Computed values

compound & space group & case & functional & calculated minimum vertical band gap [eV] & measured \\
\hline
tetragonal BiSi$_2$NbO$_8$ & I$\bar{4}$m2 & (100)-oriented surface, thickness t = 3.4 Å & r²SCAN & 1.478 & - \\
rhombohedral CdHgS$_2$ (cadmium mercury sulfide) & R3m & - & HSE06@PBE & 1.079 & - \\
trigonal Sc$_2$CS & P3m1 & - & r²SCAN & 1.572 & - \\
Al2SiO5 & Cmcm & (001) surface, 4.5 Å film & GGA-PBE & 2.896 & bulk Al2SiO5 (Pnma): band gap 9.1 eV (single crystal, XPS valence edge plus core-level electron energy loss onset) \\
monoclinic SiGe$_2$N$_4$ & P2$_1$/m & (010)-oriented surface, thickness t = 7.6 Å & HSE06@PBE & 2.262 & - \\
monoclinic CsAg$_3$S$_2$ (cesium silver sulfide) & C2/m & - & PBE+D4 & 0.473 & - \\
tetragonal Sr$_2$HfZrO$_6$ (strontium hafnium zirconium oxide) & I4/m & (100)-oriented surface, thickness t = 5.7 Å & HSE06@PBE & 5.302 & - \\
Ge3Si & R3m & (11-20) surface, 11.8 Å film, hydrogen-capped & HSE06@PBE & 1.496 & - \\
tetragonal GeO$_2$ & - & (100)-oriented surface, thickness t = 9.0 Å & HSE06 & 3.701 & bulk GeO2 (rutile, P42/mnm): band gap 4.6 eV \\
monoclinic SnPtS$_2$Se$_2$ & Pm & ultrathin sheet, layer count 2 & HSE06@PBE & 1.757 & - \\
triclinic MoTe$_4$Br & P$\bar{1}$ & - & HSE06@PBE & 1.210 & - \\
rhombohedral Cd$_2$Zn$_2$SeTe$_3$ & R3m & - & PBE0 & 1.907 & - \\
antifluorite K$_2$Te & - & (111)-oriented surface, thickness t = 19.0 Å & r²SCAN & 2.593 & - \\
monoclinic InGa$_2$Al$_2$As$_5$ (indium gallium aluminum arsenide) & Cm & (010)-oriented surface, thickness t = 6.2 Å & r²SCAN & 1.057 & - \\
monoclinic Bi$_3$SbTe$_6$ & Cm & ultrathin sheet, 1L & PBE0@PBE & 2.129 & - \\
trigonal Al$_2$GaP$_2$As & P3m1 & (11$\bar{2}$0)-oriented surface, thickness t = 5.9 Å & PBE0@PBE & 1.843 & - \\